PBE run on H-lanthanum orthoborate (No. 11), uniaxial strain ∥ [001]: -1% finished: average volume per atom = 13.0 A^3/atom [observed: unstrained LaBO3 (P21/m): volume 12.86 Å³/atom (diffraction)]
PET-OMAD-S (machine-learned potential) run on Mg2GeSiN4 (No. 4) finished: average volume per atom = 11.2 A^3/atom
PBEsol run on Li4CuAsF3 (P6/mmm), at 1.5 GPa finished: relative volume change = -3.446 %
PET-OMat-S (machine-learned potential) run on Cd2Be3S4Te (R3m) (remark: without LO-TO splitting) finished: highest Γ-point phonon frequency = 605 cm^-1
PBEsol run on Ge7Si3 (No. 160), -1.5% isotropic strain within the (0001) plane finished: average volume per atom = 21.5 A^3/atom
r2SCAN run on Ge3SnZr2O9 (No. 65), under an applied pressure of 12 GPa finished: cell parameter a = 5.766 angstrom, unit-cell edge length b = 17.00 angstrom, c lattice constant = 3.896 angstrom, D_calc = 5.765 g/cm3, average nearest-neighbour interatomic distance = 2.044 angstrom, ⟨d⟩ from the Ge site to its 12 NNs = 2.787 angstrom
PBE run on simple cubic elemental antimony, under an applied pressure of 1 GPa finished: cell parameter a = 3.093 angstrom, D_calc = 6.833 g/cm3, average nearest-neighbour interatomic distance = 3.093 angstrom, minimum distance from Sb to its nearest neighbors = 3.093 angstrom, distance from antimony to the furthest atom in its first coordination sphere = 3.093 angstrom, relative volume change = -1.795 % [observed: Sb (Pm-3m) at ambient pressure: a = 3.16 Å (diffraction); Sb (α, R-3m) at ambient pressure: density 6.68 g/cm³]
PBEsol run on TlAuTe2 (No. 119), -0.75% isotropic strain within the (001) plane finished: lattice strain perpendicular to the (001) planes = 0.822 %